DFT results

HSE06@PBE predicts that trigonal ordered In0.25Ga0.75Se0.75S0.25 [P3m1] ((0001) biaxial strain, ε = +1%) has a calculated smallest direct gap of 1.159 eV.
DFT-LDA predicts that trigonal ordered Mg0.5Zn0.5O [P3m1] (uniaxial strain ∥ [0001]: +2.4%) has a calculated smallest direct gap of 1.785 eV. When Mg0.5Zn0.5O (alloy, P63mc) is measured, the band gap is 4.5 eV (film).
HSE predicts that hexagonal CdS [P6_3mc] has a calculated smallest direct gap of 2.106 eV. When CdS (β, zincblende, F-43m) is measured, the band gap is 2.5 eV.
MS2 predicts that cubic HfO2 (under 6 GPa) has a calculated smallest direct gap of 4.059 eV. In experiments on HfO2 (monoclinic, P21/c) at ambient pressure, the smallest direct gap is 5.61 eV (powder, 300 K, diffuse reflectance).
GW (G0W0@PBE) predicts that trigonal CaMgTe2 [P3m1] (+3.6% biaxial strain in (0001), no Poisson relaxation) has a calculated smallest direct gap of 3.213 eV.
GW (G0W0@PBE) gives trigonal LaO3Y [P3m1] a calculated smallest direct gap of 6.092 eV.
GW (G0W0@PBE) predicts that tetragonal Ba2HfO4 [I4/mmm] has a calculated smallest direct gap of 4.884 eV.
HSE06@PBE gives a sheet of Bi2OSe2 (on the lattice of Bi2OS2) a calculated smallest direct gap of 1.797 eV.
HSE06@PBE predicts that monoclinic ordered Ga0.75Al0.25N [Cm] (uniaxial strain ∥ [001]: +2.4%) has a calculated smallest direct gap of 3.573 eV. When Ga0.75Al0.25N (alloy, P63mc) is measured, the band gap is 3.95 eV (film, 106 nm, 300 K, spectroscopic ellipsometry).
HSE06@PBE predicts that a 2D slab of ordered InSe0.5S0.5 (under an in-plane biaxial strain of +2.4%) has a calculated smallest direct gap of 2.182 eV.
PBE0 predicts that monoclinic O6Sn5 [P2_1/c] (uniaxial strain ∥ [001]: +2.4%) has a calculated smallest direct gap of 3.210 eV.
GGA-PBE predicts that Ag2ClI [R-3m] has a calculated smallest direct gap of 0.636 eV.
r²SCAN gives LiCdPO4 [Pnma] a calculated smallest direct gap of 4.036 eV.
HSE06@PBE gives dolomite-type Mg0.5Cd0.5CO3 [R-3] a calculated smallest direct gap of 6.117 eV.
HSE06@PBE predicts that trigonal AlAs3BGa [P3m1] ((0001) biaxial strain, ε = +0.8%) has a calculated smallest direct gap of 0.764 eV.
GGA-PBE gives a 2D slab of Pt2S2Se4Ti a calculated smallest direct gap of 0.694 eV.